DFT results

| Formula | Symmetry | Theory | Remark | Result | measured |
|---|---|---|---|---|---|
| rhombohedral lithium hexafluoroaurate | R-3, no. 148 | HSE06 hybrid DFT | - | theoretical direct gap E_g^dir 4.31 eV | - |
| cubic arsenic trioxide | I-43d, no. 220 | r2SCAN meta-GGA | - | theoretical direct gap E_g^dir 3.76 eV | As2O3 (monoclinic, P21/c): band gap 4.0 eV |
| tetragonal Ge₃S₄F₄ | P-4, no. 81 | HSE06 hybrid DFT | - | theoretical direct gap E_g^dir 4.05 eV | - |
| tetragonal bismuth oxyiodide | - | HSE06+D3 | - | theoretical direct gap E_g^dir 2.60 eV; density 8.40 g/cm3; signed distance to the hull of all other phases (positive above) -55 meV/atom | smallest direct gap 1.94 eV (298 K, optical absorption), density 7.92 g/cm³ |
| CuTaTc2S4 | P-1 | r2SCAN meta-GGA | - | theoretical direct gap E_g^dir 0.91 eV | - |
| monoclinic GaAlO₃ | C2/m, no. 12 | HSE06 hybrid DFT | - | theoretical direct gap E_g^dir 5.20 eV | GaAlO3 (alloy, R-3c): band gap 6.45 eV (film, XPS energy-loss onset) |
| MgGa2Se4 | I-42m | HSE06 hybrid DFT | - | theoretical direct gap E_g^dir 2.21 eV | MgGa2Se4 (defect chalcopyrite-like, tetragonal, I-4): band gap 2.96 eV (powder, 300 K, UV-Vis-NIR diffuse reflectance) |
| trigonal LiTm₂AsS₂ | P-3m1, no. 164 | HSE06 hybrid DFT | 4f levels left out | theoretical direct gap E_g^dir 2.21 eV | - |
| monoclinic CsLi₄GaO₄ | C2, no. 5 | r2SCAN meta-GGA | - | theoretical direct gap E_g^dir 4.13 eV | - |
| rhombohedral LuCu₃S₃ | R-3, no. 148 | HSE06 hybrid DFT | - | theoretical direct gap E_g^dir 2.51 eV | LuCu3S3 (trigonal, P-3): band gap 1.5 eV (thermal gap from conductivity) |
| hexagonal Tl₃OBr | P6₃/mmc, no. 194 | HSE06+D3 | - | theoretical direct gap E_g^dir 1.78 eV; density 9.07 g/cm3; signed distance to the hull of all other phases (positive above) 13 meV/atom | - |
| orthorhombic LiCrVO₄ | Imma, no. 74 | r2SCAN+U | - | theoretical direct gap E_g^dir 1.02 eV | - |
| monoclinic RbAcMo₂O₈ | C2/m, no. 12 | HSE06 hybrid DFT | - | theoretical direct gap E_g^dir 5.50 eV | - |
| monoclinic dysprosium oxide | - | r2SCAN meta-GGA | 4f levels left out | theoretical direct gap E_g^dir 4.73 eV | Dy2O3 (Ia-3): band gap 5.0 eV |
| monoclinic CsLuO₂ | P2₁/m, no. 11 | HSE06 hybrid DFT | - | theoretical direct gap E_g^dir 3.30 eV | - |
| clinopyroxene NaScGe₂O₆ | - | r2SCAN meta-GGA | - | theoretical direct gap E_g^dir 4.54 eV | - |